Calculated properties

hexagonal YH3O3 (P63/m), (0001) surface, 7.0 Å film
functional: HSE12s
electron affinity: 1.1 eV

(110)-oriented cubic AuLa2Ge surface (#225), 5.3 Å thick
functional: r2SCAN+SOC
remark: doubtful: it includes the strain energy of another functional's geometry
surface energy per unit area: 0.8 J/m²

ZrSe2 (P63mc), sheet, 2 layers
functional: TASK
electron affinity: 4.8 eV
expt.: ZrSe2 (P-3m1): electron affinity = 5.02 eV ((001) face, photoemission threshold minus known band gap)

tetragonal CuPt7Ca2P3 (#119), neutral H at an interstitial site, 26-atom supercell, elemental reference states
functional: r2SCAN
E_form: 0.6 eV

(101)-oriented tetragonal Cu5Ta surface (#123), 5.2 Å thick
functional: HSE06
remark: doubtful: it includes the strain energy of another functional's geometry
surface energy per unit area: 1.8 J/m²

3R β-CuCNS (R3m), W substituting for Cu, 1 in 8
functional: MS0
total spin moment ms of the cell: 1 μB
largest local magnetic moment (spin contribution): 0.329 μB

SrCuIn3 (I4mm), (100) surface, 4.5 Å film
functional: HSE06
work function: 3.4 eV

(110)-oriented tetragonal Mo3WNb surface (#107), 6.7 Å thick
functional: r2SCAN
DOS near EF (about ±0.2 eV): 0.978 states/eV per atom